DFT results

HfSH2 [I4mm], on the lattice of HfSeH2 by LDA+SOC -> computed band gap 0.4 eV
Y3Zn2Ga [P-3m1] by AM05 -> computed band gap 0.0 eV
MgSiPSb [I2_12_12_1], on the lattice of MgSiPAs by LDA+SOC -> computed band gap 0.3 eV
beta-cristobalite-type GeO2 [I-42d], -1.2% uniaxial strain along [001] by HSE06 -> computed band gap 5.9 eV [observed: unstrained GeO2 (rutile, P42/mnm): band gap = 4.68 eV (10 K, optical absorption)]
SnGe2C [R3m], at 2 GPa by HSE06 -> computed band gap 0.0 eV
NbN [Pm-3m] by rMS-RPBEl -> computed band gap 0.0 eV [observed: NbN (δ, cubic, Fm-3m): band gap = 0 eV (a metal, no gap)]
Ca2La4CoNi3 [Cm], -1% biaxial strain in the (001) plane by HSE06 -> computed band gap 0.0 eV
cubic TiS2, +4.5% shear strain between [110] and [001] by HSE06 -> computed band gap 0.0 eV [observed: TiS2 (P-3m1): band gap = 0.3 eV (give or take 0.1, an indirect gap, at an unstated temperature, by angle-resolved photoemission, on a nearly stoichiometric sample)]
ZrScRh10 [C2/m], -0.75% uniaxial strain along [100] by HSE06 -> computed band gap 0.0 eV
Zn6HgS6Se [R3m] by HSE06 -> computed band gap 1.9 eV
HfTaIn4 [P4/mmm] by rev-vdW-DF2 -> computed band gap 0.0 eV
Rb2PdS2 [Immm], +0.5% uniaxial strain along [100] by PBEsol -> computed band gap 1.0 eV